formula & symmetry & case & method & remark & result & experiment \\
\hline
hcp cadmium metal & P6$_{3}$/mmc & at 4 gigapascals & PBE+D4 & without LO-TO splitting & highest phonon wavenumber at q = 0 (without LO–TO splitting) 138 cm^-1 & - \\
CrB-type nickel monoboride & - & (001)-plane biaxial strain: +3% & PBEsol & - & volume per atom 8 Å3/atom & unstrained NiB (Cmcm): volume = 8.02 Å³/atom (diffraction) \\
D03 LaMg$_{3}$ & - & - & r²SCAN & - & D$_{calc}$ 3.351 g/cc; average nearest-neighbour interatomic distance 3.242 Å; a 7.488 Å; mean distance d$_{avg}$ of the 8 nearest atoms from the Mg site 3.242 Å & a = 7.509 Å (probably Fe3Al type (D0_3), originally reported as B32 structure) \\
H-phase AlCTi$_{2}$ & - & - & PBEsol & - & volume per atom 14 Å3/atom & - \\